Task: estimate the DFT (PBEsol) result for In2AlSb3 in P3m1, No. 156 (remark: doubtful: it includes the strain energy of another functional's geometry).
Answer: ΔEf -0.08 eV/atom

Task: estimate the DFT (PBEsol) result for NaLiSe2 in P3m1.
Answer: ΔEf -0.82 eV/atom

Task: estimate the DFT (PBE) result for Cu4CoNiSn2 in C2/m, No. 12 (2 + 2 superlattice).
Answer: ΔEf 0.00 eV/atom

When PtAs2 (Pa-3) is measured, the formation enthalpy is -176 kJ/mol (give or take 0.051, at 298 K, from decomposition pressures by torsion effusion).
Task: estimate the MACE-MPA-0 (machine-learned potential) result for platinum diarsenide (PtAs2) in C2/c, No. 15.
Answer: ΔEf -0.33 eV/atom

As measured, HfSiO4 (I41/amd) has a formation enthalpy of -2050 kJ/mol (powder, 298 K, drop solution calorimetry).
Q: What does DFT (PBE) give for hafnium silicate (HfSiO4) in F-43m, No. 216?
A: The ΔEf is -3.09 eV/atom.

Q: What does PET-OMat-S (machine-learned potential) give for NiRuSi4 in P4/mmm (1 + 1 superlattice)?
A: The ΔEf is -0.35 eV/atom.

Task: estimate the DFT (r2SCAN) result for KAgTa2O6 in P4/mmm, No. 123 (2 + 2 superlattice) (remark: doubtful: it includes the strain energy of another functional's geometry).
Answer: ΔEf -2.59 eV/atom

Task: estimate the SevenNet-0+D3(BJ) (machine-learned potential) result for KLaTi2O6 in Pmm2, No. 25.
Answer: ΔEf -3.18 eV/atom

Task: estimate the DFT-LDA result for ZrWSn2Se4S4 in C2/m, No. 12 (1 + 1 superlattice).
Answer: ΔEf -0.67 eV/atom

Task: estimate the DFT (PBEsol) result for NbSiCSn in Pmn21, No. 31.
Answer: ΔEf 0.19 eV/atom

Q: What does LAK give for Si3CSn2 in Cm (remark: doubtful: it includes the strain energy of another functional's geometry)?
A: The ΔEf is 0.47 eV/atom.

Q: What does DFT (r2SCAN) give for cubic Laves phase HfNi2 (remark: doubtful: it includes the strain energy of another functional's geometry)?
A: The ΔEf is -0.46 eV/atom.